Simulation summary

BEEF-vdW predicts that tetragonal F2 Fe2 O1 Pb2 S2 [I4/mmm, #139] (under biaxial strain of -2% in the (001) plane) has an electronic density of states near the Fermi level (within about 0.2 eV) of 0.367 states/eV per atom, a spin polarisation near the Fermi level of -49.50 %, a largest atomic spin magnetic moment of 3.385 μ_B, an E(ε) − E(0) of 7.078 meV/atom and an average in-plane normal stress (+ tensile, − compressive) of -3.226 GPa. PET-MAD-S 1.6 (machine-learned potential) gives Cs3ScF6 [I4/m] an arithmetic mean of the Voigt and Reuss shear moduli of 6.83 GPa, an E_Hill of 19.18 GPa, an elastic stiffness c11 of 43.94 GPa, an elastic stiffness c12 of 26.70 GPa, an elastic stiffness c13 of 22.80 GPa and an elastic stiffness c33 of 73.66 GPa. N12 gives orthorhombic cadmium tin oxide (CdSnO3) [Cmcm, #63] a lowest zone-center optical phonon frequency (negative if imaginary) of 69.95 cm⁻¹. r2SCAN+D3(BJ)-ATM predicts that RbAuSeTe2 [C2/c] (remark: doubtful) has a direction-averaged optical dielectric constant of 9.017 and a zero-frequency electronic refractive index (directional average) of 3.003. PBEsol predicts that trigonal C2 Hf3 Mo1 Si2 [P3m1, #156] has an electron-phonon resistivity at 300 K of 30.4 μΩ-cm. r2SCAN gives Nb2C [P-3m1] (-3.6% uniaxial strain along [0001]) a lowest zone-center optical phonon frequency (negative if imaginary) of 154.9 cm⁻¹. PBEsol predicts that monoclinic Al1 Ga3 In2 P4 Sb2 [Cm, #8] has an estimated Vickers hardness (empirical correlation) of 4.960 GPa, an isotropic aggregate VP of 4.758 km s⁻¹, a shear sound speed (polycrystalline) of 2.650 km s⁻¹ and a Debye temperature (elastic) of 301.9 K. LDA gives tetragonal scandium indium yttrium nitride (Sc2InYN4) [P4mm, #99] a ΔEf of -1.62 eV atom⁻¹. r2SCAN predicts that tetragonal Y-Mo-Pb compound YMoPb [P4/nmm, #129] has a lowest zone-center optical phonon frequency (negative if imaginary) of -56.76 cm⁻¹. MACE-MPA-0 (machine-learned potential) predicts that GaPOSeS2 [P1] has an average volume per atom of 23.2 Å³/atom. PBEsol predicts that rhombohedral cadmium magnesium zinc selenide (Cd2Mg2ZnSe5) [R3m, #160] has a ΔEf of -0.83 eV atom⁻¹. r2SCAN predicts that tetragonal manganese zinc nitride (MnZn3N) [P4/mmm, #123] has a magnetic moment of 0.67 μB per atom. GFN1-xTB (tight binding) gives tetragonal C1 Ge1 [P42/mnm, #136] a lowest zone-center optical phonon frequency (negative if imaginary) of 57.06 cm⁻¹. PBEsol predicts that orthorhombic lanthanum aluminum silicide (La2AlSi) [Amm2, #38] has an average volume per atom of 26.3 Å³/atom. PET-OMAD-S (machine-learned potential) predicts that hexagonal hafnium nickel phosphide (HfNiP) [P-6m2, #187] (under biaxial strain of -2.4% in the (0001) plane) has a lowest zone-center optical phonon frequency (negative if imaginary) of 106.8 cm⁻¹. PET-OMAD-S (machine-learned potential) gives cubic magnesium mercury selenide (Mg3HgSe4) [P-43m, #215] a shear sound speed (polycrystalline) of 1.633 km s⁻¹ and a Debye temperature (elastic) of 183.5 K. PBEsol predicts that rhombohedral Hg1 S3 Se1 Zn3 [R3m, #160] (remark: without LO-TO splitting) has a highest-frequency Γ mode without LO–TO splitting of 332 cm⁻¹. PET-OMat-S (machine-learned potential) predicts that tetragonal gadolinium gold silicide (GdAu2Si2) [I4/mmm, #139] has an average volume per atom of 19.0 Å³/atom. In the lab, it shows a volume of 18.30 Å³/atom (diffraction). r2SCAN gives Ba3CuAg2O6 [C2/m] an average volume per atom of 16.2 Å³/atom. PET-MAD-S 1.6 (machine-learned potential) gives rhombohedral Mg1 Pb1 S1 Se1 [R3m, #160] a lowest zone-center optical phonon frequency (negative if imaginary) of 68.66 cm⁻¹, a lattice thermal conductivity at room temperature, averaged over x, y and z of 1.573 W/(m K), a lattice thermal conductivity κ⊥ (normal to c) at room temperature of 1.547 W/(m K), a κL,c(300 K) of 1.623 W/(m K) and an average lattice thermal conductivity of the isotopically pure crystal at room temperature of 1.579 W/(m K). r2SCAN+D3(BJ) predicts that K2Li2SeTe [P4mm] (+2.4% uniaxial strain along [110], other dimensions held) has an E(ε) − E(0) of 2.369 meV/atom and a uniaxial tensile stress (negative in compression) of 1.158 GPa. PET-OMat-S (machine-learned potential) gives trigonal Al1 As3 B1 Ga1 [P3m1, #156] a ΔEf of -0.08 eV atom⁻¹. GAM predicts that orthorhombic Hg4 Mg1 Se1 Te4 [Imm2, #44] has a lowest zone-center optical phonon frequency (negative if imaginary) of 12.68 cm⁻¹. PET-OMat-S (machine-learned potential) gives tetragonal Cl4 Cs4 I1 Tl1 [I4/m, #87] an average volume per atom of 45.2 Å³/atom.